Calculations on tetragonal BaS3 in P-421m with r²SCAN yield a mass density of 3.85 g/cm3, a decomposition energy (negative if stable) of -28 meV/atom and a cohesive energy E_c of 4.01 eV per atom. Experimentally, it has a density of 3.94 g/cm³ (single crystal, X-ray density, X-ray diffraction). Calculations on tetragonal BaCrO2 in P4/mmm with r²SCAN yield a magnetic moment per atom of 0.0 μB per atom. Calculations on MgZrIn2 in I4/mmm with r²SCAN yield a magnetic moment per atom of 0.0 μB per atom. Calculations on tetragonal SrWO4 with HSE06 yield a theoretical min. direct gap of 6.18 eV and a mass density of 6.26 g/cm3. In the lab, SrWO4 (I41/a) shows a density of 6.354 g/cm³ (scheelite). Calculations on cubic Tl2CuCrBr6 in Fm-3m with r2SCAN+U yield a maximum local magnetic moment of 3.13 μB, a saturation magnetization of 0.00 T and an energy of the lowest non-ferromagnetic order relative to the ferromagnetic state of -20 meV per magnetic atom. Calculations on tetragonal BaMnCuAs2 in P42/mmc with r²SCAN yield a mass density of 6.07 g/cm3, a decomposition energy (negative if stable) of 8 meV/atom, a cohesive energy E_c of 3.78 eV per atom and a DOS at E_F of 0.25 per eV per atom. Calculations on RbNbMoO4 in Pm (no spin) with r2SCAN+rVV10 yield a theoretical bandgap energy of 1.3 eV. Calculations on rhombohedral CdAlSbTe in R3m with HSE06 yield a theoretical min. direct gap of 1.78 eV. Calculations on tetragonal SrAuGaGe2 in I4mm with r²SCAN yield a V/N of 22 Å³/atom. With PBE, we obtain for tetragonal NaZn4Sb3 in P4/mmm a magnetic moment per atom of 0.0 μB per atom. Calculations on orthorhombic LiAuS in Cmcm with r2SCAN+rVV10 yield a magnetic moment per atom of 0.0 μB per atom. Calculations on cubic FeNi in Pm-3m with r²SCAN yield a magnetic moment per atom of 1.9 μB per atom. In the lab, Fe0.5Ni0.5 (alloy, Fm-3m) shows a saturation moment per atom of 1.56 μB (single crystal, 300 K, disordered, volume magnetization). With r2SCAN+rVV10, we obtain for trigonal TeO2 in P-3 a ΔE_f of -0.9 eV per atom. Experimentally, TeO2 (P43212) has a formation enthalpy of -322.7 kJ/mol (298.15 K). With r²SCAN, we obtain for tetragonal NaGaH4 in I-42m a mass density of 2.10 g/cm3, a decomposition energy (negative if stable) of -30 meV/atom and a cohesive energy E_c of 2.37 eV per atom. Calculations on Sr2CaF6 in P-3m1 with DD-r2SCANH with spin-orbit coupling yield a theoretical bandgap energy of 12.3 eV. With r²SCAN, we obtain for tetragonal La2MoO6 in I-42m a ΔE_f of -3.1 eV per atom.